Within r²SCAN+rVV10, AgPb3Se3Br (310) (space group Pm-3m) (remark: perhaps lowered by a distortion) is found to have a surface energy γ of 0.28 J/m^2.
Within r²SCAN+U, Ti3O5 (space group Cc) is found to have a net spin moment of 0.00 μB/atom.
Within r2SCAN meta-GGA, Zn4CoMnGe3Te9 (space group Cm) is found to have an energy relative to competing phases of 76 meV atom⁻¹.
Li8Mn3Ge4O15 (space group Cm) was studied in HSE06 hybrid DFT, where its average volume per atom equals 11.3 Å^3/atom.
MnIrB (space group Pmc2_1) was studied in r2SCAN meta-GGA, where its G-modulus equals 104 GPa and its E-modulus equals 270 GPa.
Within r²SCAN+rVV10, SnIr2O7 (space group P2_1/c) is found to have a calculated band gap of 0.00 eV.
Within r2SCAN meta-GGA, Ag2NbO3 (space group C2/m) is found to have a ΔH_f of -1.68 eV/atom.
Ag4PtSe3 (space group P-1) was studied in r²SCAN+rVV10, where its ΔH_f equals -0.17 eV/atom.
Within r2SCAN meta-GGA, L21 Co2ZrSi is found to have a bulk modulus B_0 of 193 GPa.
Within r2SCAN meta-GGA, NiGa3O3 (space group P6_3/m) is found to have a ρ_calc of 5.87 g/cc, an energy relative to competing phases of 530 meV atom⁻¹ and a cohesive energy (E_coh) of 4.17 eV/atom.
Sr3V4O12 (space group Im-3m) was studied in r2SCAN meta-GGA, where its G-modulus equals 132 GPa and its E-modulus equals 326 GPa.
Ni9Sn (space group P4/mmm) was studied in r2SCAN meta-GGA, where its G-modulus equals 86 GPa and its E-modulus equals 226 GPa.
CuNb2O6 (space group Pbcn) was studied in r²SCAN+U, where its average volume per atom equals 11.3 Å^3/atom. In experiments on it, the volume is 11.26 Å³/atom (diffraction).
Within r²SCAN+U, LiFeP2O7 (space group Aem2) is found to have a net spin moment of 0.00 μB/atom.
Mn2F5 (space group P-1) was studied in HSE06 hybrid DFT, where its ΔH_f equals -2.81 eV/atom.
Within r2SCAN meta-GGA, InGeO (space group P4_2/mcm) is found to have a ΔH_f of -1.01 eV/atom.